## CS$_2$Se$_3$Y$_6$ (C2/m, No. 12), (0 1 0) surface plane, t$_{film}$ = 5.8 Å
r2SCAN meta-GGA results
average nearest-neighbor distance: 2.632 Å
film thickness (nucleus to nucleus): 4.247 Å
closest atom–atom distance: 2.449 Å

## La3InSn3 (P-1), neutral La vacancy (8-fold site), 28-atom cell, from the pure elements
r2SCAN meta-GGA results
defect formation enthalpy ΔH$_f$: 2.90 eV

## La2Pd3Ga4Sn (P-4m2), neutral La-on-Ga antisite (site 3 of 3), 30-atom cell
HSE03 results
electronic DOS in a window of about ±0.4 eV centered on the Fermi energy: 0.442 states/eV per atom

## Pb2SnSeTe2 (P1), neutral Pb-on-Sn antisite (next to 1 Se and 5 Te), 24-atom cell, from the pure elements
GGA-PBEsol results
defect formation enthalpy ΔH$_f$: -0.15 eV

## β-nickel monoaluminide, substitutional palladium impurity at the aluminum site (PdAl), 1 in every 16 substituted
GGA-PBEsol results
electronic DOS in a window of about ±0.4 eV centered on the Fermi energy: 0.456 states/eV per atom

## Ag$_3$BrSe$_3$Te (R3m, No. 160)
HSE06 hybrid DFT results
theoretical largest E$_g$ near the Fermi energy: 1.831 eV
theoretical occupied-unoccupied gap: 1.831 eV

## lutetium cobalt germanide LuCo$_2$Ge$_2$ (I4/mmm, No. 139), (1 0 0) surface plane, t$_{film}$ = 7.7 Å
r²SCAN+rVV10 results
theoretical E$_g$: 0.00 eV

## ordered Ba$_2$Hf$_{0.5}$Zr$_{0.5}$O$_4$ (Cmmm, No. 65)
SCAN results
remark: doubtful: it includes the strain energy of another functional's geometry
E$_{mix}$ (ref. Ba$_2$ZrO$_4$ and Ba$_2$HfO$_4$, both I4/mmm): -0.151 meV per atom

## strontium palladium gallium silicide SrPd$_2$GaSi (P4/nmm, No. 129), (1 0 0) surface plane, t$_{film}$ = 8.6 Å
HSE06 hybrid DFT results
theoretical E$_g$: 0.00 eV

## zinc blende gallium phosphide, substitutional silver impurity at the gallium site (AgGa), 1 in every 27 substituted
GGA-PBEsol results
remark: doubtful: the moment doesn't fit the electron count, so bands are partly filled on this k-mesh
total spin moment per cell: 0.750 Bohr magnetons
maximum local spin moment: 0.079 Bohr magnetons

## silver gold indium oxide AgAu$_3$In$_4$O$_8$ (R-3m, No. 166)
SevenNet-l3i5+D3(BJ) (machine-learned potential) results
Hill-averaged shear modulus G$_H$: 31.49 GPa
Young's modulus E in the Hill approximation: 87.20 GPa
elastic constant C$_{11}$: 158.6 GPa
elastic constant C$_{12}$: 81.95 GPa
elastic constant C$_{13}$: 106.9 GPa
elastic constant C$_{33}$: 288.0 GPa

## Lu-Au-In compound Lu$_2$Au$_2$In (P4/mbm, No. 127)
r2SCAN meta-GGA results
cell parameter a: 7.795 Å
cell parameter along the c axis: 3.637 Å

## zirconium platinum silicide ZrPtSi$_2$ (Cmcm, No. 63)
HSE06 hybrid DFT results
electronic DOS in a window of about ±0.4 eV centered on the Fermi energy: 0.189 states/eV per atom

## COTi$_2$ (I4$_1$/amd, No. 141), (1 1 0) surface plane, t$_{film}$ = 7.5 Å
HSE06 hybrid DFT results
theoretical E$_g$: 0.00 eV

## GeHgK$_2$Se$_4$ (I-42m, No. 121)
vdW-DF3-opt1 results
m$_e$*: 0.45 m_e

## AsBi$_3$Ir$_4$S$_4$ (R3, No. 146)
GGA-PBEsol results
hole eff. mass (directional harmonic avg.): 0.410 m_e
Hill-averaged shear modulus G$_H$: 83.90 GPa
Young's modulus E in the Hill approximation: 212.7 GPa
largest normal-mode wavenumber at the simulation cell's Brillouin-zone center: 361.8 cm⁻¹
E$_{mix}$ (ref. IrBiS and IrAsS, both P213): 44.91 meV per atom
ν$_H$: 0.267

## Mg-Zr-Ga compound MgZrGa$_6$ (P4/mmm, No. 123)
OFR2 results
electronic DOS in a window of about ±0.4 eV centered on the Fermi energy: 0.362 states/eV per atom

## La-Au compound La$_2$Au (Pnma, No. 62), (0 0 1) surface plane, t$_{film}$ = 14.1 Å
HSE03 results
remark: doubtful: it includes the strain energy of another functional's geometry
specific surface energy: 0.81 J m⁻²

## strontium platinum gold silicide Sr$_2$Pt$_3$AuSi$_4$ (P-4m2, No. 115), substitutional gallium impurity at the gold site (GaAu), 1 in every 4 substituted
r2SCAN meta-GGA results
cell parameter a: 4.321 Å
cell parameter along the c axis: 9.972 Å
doped-site bond distance d$_{avg}$, averaged over the 4 nearest neighbours: 2.538 Å
change in cell volume per atom: -0.291 %

## indium aluminum telluride InAlTe$_3$ (P2$_1$/c, No. 14), (0 1 0) surface plane, t$_{film}$ = 12.2 Å
HSE06 hybrid DFT results
E$_{vac}$ − E$_{VBM}$: 6.04 eV

## A15 AuTi$_3$, substitutional palladium impurity at the titanium site (PdTi), 1 in every 24 substituted
r²SCAN+rVV10 results
electronic DOS in a window of about ±0.4 eV centered on the Fermi energy: 0.939 states/eV per atom

## Sc-Ni-In compound Sc$_3$Ni$_8$In (R3m, No. 160), neutral nickel on the scandium site (NiSc) (next to 12 Ni and 4 Sc), calculated in a cell of 36 atoms
r2SCAN meta-GGA results
average outward movement of the atoms coordinating the defect site: -0.054 Å
max. displacement of host atoms: 0.249 Å

## IrWO5 (Amm2)
r²SCAN+D3(BJ) results
remark: doubtful: it includes the strain energy of another functional's geometry
E$_f$: -1.50 eV/atom

## BaLaO$_6$SrTa (Cm, No. 8)
HSE06 hybrid DFT results
theoretical E$_g$: 5.19 eV

## NaS$_7$SiY$_3$ (P6$_3$, No. 173), neutral sodium self-interstitial (Na$_{\mathrm{i}}$), vs. pure elements, 24 atoms/cell
SCAN results
remark: doubtful: it includes the strain energy of another functional's geometry
defect formation enthalpy ΔH$_f$: 1.76 eV

## niobium arsenide Nb$_5$As$_4$ (I4/m, No. 87)
vdW-DF3-opt2 results
electronic DOS in a window of about ±0.4 eV centered on the Fermi energy: 0.451 states/eV per atom

## Pt-Ni-Cu-Al compound PtNi$_2$CuAl$_4$ (P4mm, No. 99)
GGA-PBEsol results
electronic DOS in a window of about ±0.2 eV centered on the Fermi energy: 0.320 states/eV per atom
Hill-averaged shear modulus G$_H$: 58.90 GPa
Young's modulus E in the Hill approximation: 158.1 GPa
elastic constant C$_{11}$: 198.9 GPa
elastic constant C$_{12}$: 142.4 GPa
elastic constant C$_{13}$: 155.3 GPa

## Ti-Ta-Mo compound TiTa$_2$Mo$_3$ (P4/mmm, No. 123)
GGA-PBEsol results
electronic DOS in a window of about ±0.2 eV centered on the Fermi energy: 1.089 states/eV per atom
Hill-averaged shear modulus G$_H$: 57.93 GPa
Young's modulus E in the Hill approximation: 159.9 GPa
elastic constant C$_{11}$: 338.3 GPa
elastic constant C$_{12}$: 155.9 GPa
elastic constant C$_{13}$: 171.6 GPa

## CaClFeO$_2$ (C2/m, No. 12)
CHGNet 0.3.0 (machine-learned potential) results
volume: 16.9 Å3/atom
measured: volume 16.21 Å³/atom (diffraction)

## Ta2CoAl3 (R-3m), Hf substituting for Ta, 1 in 8
vdW-DF3-opt2 results
energy of substitution: -0.13 eV

## ordered InSe$_{0.75}$S$_{0.25}$ (Pm, No. 6)
HSE06+D3 results
theoretical direct band gap: 1.352 eV

## Co2Ga3 (P-3m1), neutral Ga-on-Co antisite, 30-atom cell
r2SCAN meta-GGA results
electronic DOS in a window of about ±0.4 eV centered on the Fermi energy: 0.656 states/eV per atom